{"compound": "CaPtZnAl2", "space_group": "I4mm", "system": "neutral oxygen interstitial defect, 25-atom simulation cell, with respect to the elemental phases", "method": "DFT-HSE06", "remark": "doubtful: it includes the strain energy of another functional's geometry", "formation energy [eV]": -3.38}
{"compound": "TiNb3Co7Cu", "space_group": "Cm", "method": "DFT-r2SCAN", "lattice constant a [Å]": 8.202, "unit cell dimension b [Å]": 4.736, "c lattice constant [Å]": 8.144}
{"compound": "LiCl", "space_group": "P63/mmc", "system": "(10-10) surface, 12.3 Å film", "method": "DFT-PBEsol", "γ_surf [J m-2]": 0.30}
{"compound": "Sr2CuO3", "space_group": "Immm", "system": "substitutional hydrogen on the oxygen site (next to 2 Cu), with 3.7% hydrogen", "method": "DFT-r2SCAN", "lattice constant a [Å]": 3.512, "unit cell dimension b [Å]": 3.913, "c lattice constant [Å]": 12.63, "mean dopant–neighbour distance over the 2 closest atoms [Å]": 1.854, "relative change in volume per atom [%]": -0.050}
{"compound": "In2GaAl3As6", "space_group": "P1", "system": "substitutional germanium on the gallium site, site fraction 1/4", "method": "BEEF-vdW", "remark": "doubtful: it includes the strain energy of another functional's geometry", "ΔE_sub [eV]": 1.16}
{"compound": "La2Pt4ZnGa3", "space_group": "P-4m2", "system": "neutral missing platinum atom (site 3 of 3), 30-atom simulation cell, with respect to the elemental phases", "method": "DFT-r2SCAN", "formation energy [eV]": 2.40}
{"compound": "Ca2AlBiO6", "space_group": "P21/c", "method": "DFT (LDA)", "theoretical electronic band gap [eV]": 1.91}
{"compound": "TiS2", "space_group": "P42/mnm", "method": "PBEsol+DMFT", "theoretical electronic band gap [eV]": 0.00, "measured": "TiS2 (C6 (CdI2 type), P-3m1): optical gap 0.7 eV (298 K, near-stoichiometric, slightly Ti-rich)"}
{"compound": "Ca3Y", "space_group": "P4/nmm", "system": "(101) surface, 11.1 Å film", "method": "DFT (LDA)", "remark": "doubtful: it includes the strain energy of another functional's geometry", "γ_surf [J m-2]": 0.67}
{"compound": "(10-10)-oriented V2CrB6 surface", "space_group": "P6/mmm", "system": "thickness t = 13.3 Å", "method": "PBEsol+DMFT", "long-time d-shell moment in the paramagnet (maximum over sites) [μ_B]": 0.828, "largest instantaneous d-shell moment m_inst [μ_B]": 2.044, "quasiparticle mass renormalization": 1.447}
{"compound": "(110)-oriented ZrV2Ru3 surface", "space_group": "P4/mmm", "system": "thickness t = 4.2 Å", "method": "DFT-PBEsol", "γ_surf [J m-2]": 2.48}
{"compound": "Ca2PbSnO6", "space_group": "P21/c", "method": "DFT (LDA)", "theoretical lowest direct bandgap [eV]": 1.845}
{"compound": "RbInP", "space_group": "C2/m", "system": "neutral P vacancy, 36-atom cell, from the pure elements", "method": "DFT-r2SCAN", "formation energy [eV]": 2.20}
{"compound": "(100)-oriented SrMoO4 surface", "space_group": "Cmcm", "system": "thickness t = 3.8 Å", "method": "DFT-HSE06", "theoretical lowest direct bandgap [eV]": 6.032}
{"compound": "VCdI4", "system": "neutral missing cadmium atom in a sheet, 36-atom simulation cell, with respect to the elemental phases", "method": "DFT-PBEsol", "formation energy [eV]": 0.76}
{"compound": "KNaRu2O6", "space_group": "C2/c", "system": "substitutional strontium on the potassium site, site fraction 1/4", "method": "PBEsol+DMFT", "remark": "not the ground state", "long-time d-shell moment in the paramagnet (maximum over sites) [μ_B]": 0.760, "largest instantaneous d-shell moment m_inst [μ_B]": 1.581}
{"compound": "SiC2N4", "space_group": "Pn-3m", "system": "Ir substituting for Si, 1 in 8", "method": "DFT-PBEsol", "ΔE_sub [eV]": 8.10}
{"compound": "RbMn5S8", "space_group": "C2/m", "method": "SevenNet-l3i5 (machine-learned potential)", "B_0 [GPa]": 10}
{"compound": "(110)-oriented Hf3SiC surface", "space_group": "Cmcm", "system": "thickness t = 6.5 Å", "method": "DFT-HSE06", "remark": "doubtful: it includes the strain energy of another functional's geometry", "γ_surf [J m-2]": 2.55}
{"compound": "(110)-oriented BaY4In5 surface", "space_group": "P4/mmm", "system": "thickness t = 5.3 Å", "method": "WC", "remark": "doubtful", "DOS near E_F (about ±0.2 eV) [states/eV per atom]": 0.888}
{"compound": "(100)-oriented Na2InGaSe4 surface", "space_group": "I-4", "system": "thickness t = 10.1 Å", "method": "optB88-vdW", "IP [eV]": 5.47}
{"compound": "SrCu4As2", "space_group": "P42/mnm", "method": "DFT-r2SCAN", "DOS near E_F (about ±0.4 eV) [states/eV per atom]": 0.225}
{"compound": "Zr4CoNi3Ge4", "space_group": "I-42m", "method": "SevenNet-0 (machine-learned potential)", "Voigt–Reuss–Hill shear modulus [GPa]": 36.08, "aggregate Young's modulus Y (VRH) [GPa]": 100.0, "ω_max(Γ) of the simulation cell [cm-1]": 227.5, "ΔH_mix relative to ZrCoGe (P4/nmm) and ZrNiGe (P4/nmm) [meV atom⁻¹]": 2.944, "ν_H": 0.386, "polycrystalline P-wave velocity [km/s]": 5.010}
{"compound": "ZnCN2", "space_group": "R-3m", "method": "DFT-HSE06", "theoretical electronic band gap [eV]": 3.46, "measured": "ZnCN2 (I-42d): band gap 4.32 eV (indirect gap)"}
{"compound": "CdPt2Ga", "space_group": "Fmmm", "method": "DFT-HSE06", "theoretical electronic band gap [eV]": 0.00}
{"compound": "La2AuCu", "system": "(110) thin film, ~8 Å thick, indexed on the ordered crystal's axes, outermost Au replaced by Pt", "method": "DFT-PBEsol", "mean NN distance [Å]": 2.790, "thickness excluding van der Waals radii [Å]": 6.655, "distance from a substituted site to the nearest host atom in the film [Å]": 2.638}
{"compound": "YAu2In", "system": "(11-20) film, about 9 Å thick (on the ordered crystal's own axes), with Cu for the outermost Au", "method": "DFT-PBEsol", "mean NN distance [Å]": 2.755, "thickness excluding van der Waals radii [Å]": 7.469, "distance from a substituted site to the nearest host atom in the film [Å]": 2.662}
{"compound": "Ti3GeO8", "space_group": "P2", "system": "S substituting for O (site 4 of 4), 1 in 32", "method": "DFT (LDA)", "theoretical max. energy gap near E_F [eV]": 1.503, "theoretical HOMO-LUMO gap [eV]": 1.503}
{"compound": "GaAlPSb", "space_group": "P-4m2", "system": "neutral gallium self-interstitial, 32-atom simulation cell, with respect to the elemental phases", "method": "SevenNet-l3i5 (machine-learned potential)", "formation energy [eV]": 2.03}
{"compound": "InAl5P4Sb2", "space_group": "P1", "system": "Si substituting for P (site 2 of 4), 1 in 12", "method": "DFT-r2SCAN", "theoretical max. energy gap near E_F [eV]": 0.792, "theoretical HOMO-LUMO gap [eV]": 0.000}
{"compound": "CaGe2O5", "space_group": "P-1", "system": "Ir substituting for Ge (site 3 of 3), 1 in 8", "method": "DFT-HSE06", "lattice constant a [Å]": 5.356, "unit cell dimension b [Å]": 5.678, "c lattice constant [Å]": 6.898, "mean dopant–neighbour distance over the 4 closest atoms [Å]": 1.900, "relative change in volume per atom [%]": 0.157}
{"compound": "In3B2PAs4", "space_group": "Imm2", "method": "MS1", "DOS near E_F (about ±0.2 eV) [states/eV per atom]": 0.020}